Simulation summary

Task: estimate the r2SCAN meta-GGA result for Pt13In9 in C2/m.
Answer: V/N 17.7 Å³ per atom

Task: estimate the r²SCAN+U+rVV10 result for GeVI4 in C2/m.
Answer: V/N 34.2 Å³ per atom

Q: What does r²SCAN+rVV10 give for Ba2YGeSe5 in Cmc21?
A: The V/N is 29.5 Å³ per atom.

Q: What does r2SCAN meta-GGA give for Zr3NiPdPtAl3 in P-6?
A: The V/N is 17.1 Å³ per atom.

Q: What does r2SCAN meta-GGA give for LaIrSiP in P4/nmm?
A: The V/N is 20.0 Å³ per atom.

Task: estimate the r²SCAN+rVV10 result for triclinic Sm(NH2SO3)3·H2O in #2.
Answer: V/N 10.4 Å³ per atom

Task: estimate the r2SCAN meta-GGA result for CaLa2Ru in C2/m.
Answer: V/N 32.3 Å³ per atom

Q: What does r²SCAN+rVV10 give for tetragonal BiAu2La2 in #127?
A: The V/N is 27.1 Å³ per atom.

Q: What does r2SCAN meta-GGA give for cubic IrSrF6 in #225?
A: The V/N is 20.4 Å³ per atom.

Q: What does r2SCAN meta-GGA give for BaCaMg2 in P4/mmm?
A: The V/N is 36.4 Å³ per atom.

Q: What does r2SCAN meta-GGA give for cubic Li6O5AsI in #216?
A: The V/N is 12.0 Å³ per atom.

Q: What does r²SCAN+rVV10 give for rhombohedral S24AsI3 in #160?
A: The V/N is 27.1 Å³ per atom.
In experiments on it, the volume is 27.84 Å³/atom (diffraction).